Calculated properties

When the W-Ta compound W2Ta (space group I4/mmm) is calculated with EAM (force field) (remark: without LO-TO splitting), the top zone-centre optical mode is 183 1/cm.

We ran GGA-PBE on B2 RuTi (biaxially strained by +3% in the (110) plane) (remark: without LO-TO splitting) and found that its top zone-centre optical mode is 211 1/cm.

As measured, unstrained BaS (Fm-3m) has a highest zone-centre phonon of 150 cm⁻¹ (infrared reflection TO mode). When NaCl-type BaS (biaxially strained by +0.8% in the (001) plane) is calculated with GGA-PBEsol (remark: without LO-TO splitting), the top zone-centre optical mode is 153 1/cm.

We ran PET-OMAD-S (machine-learned potential) on the Ca-Tl compound CaTl3 (space group Pm-3m) (remark: without LO-TO splitting) and found that its top zone-centre optical mode is 143 1/cm.

When the W-Ag compound W3Ag (space group Pm-3m) is calculated with r2SCAN meta-GGA (remark: without LO-TO splitting), the top zone-centre optical mode is 214 1/cm.

We ran GGA-PBEsol on the Ag-Ga compound Ag2Ga3 (space group P-3m1) (remark: without LO-TO splitting) and found that its top zone-centre optical mode is 172 1/cm.

When the mercury zinc sulfide HgZn2S3 (space group P3m1) is calculated with GGA-PBEsol (remark: without LO-TO splitting), the top zone-centre optical mode is 335 1/cm.

When the tantalum hafnium carbide TaHfC2 (space group P-3m1) is calculated with GGA-PBEsol (remark: without LO-TO splitting), the top zone-centre optical mode is 644 1/cm.

When fluorite-type H2La ((001) biaxial strain, ε_∥ = +3%, ε_⊥ = 0) is calculated with DFT-LDA (remark: without LO-TO splitting), the top zone-centre optical mode is 921 1/cm.

When gamma-H2V is calculated with PET-OMAD-S (machine-learned potential) (remark: without LO-TO splitting), the top zone-centre optical mode is 1391 1/cm.

When the Li-Ag-Al compound Li2AgAl (space group F-43m) is calculated with DFT-LDA (remark: without LO-TO splitting), the top zone-centre optical mode is 415 1/cm.

When alpha-AlLiO2 (space group R-3m) is calculated with GGA-PBEsol (remark: without LO-TO splitting), the top zone-centre optical mode is 714 1/cm.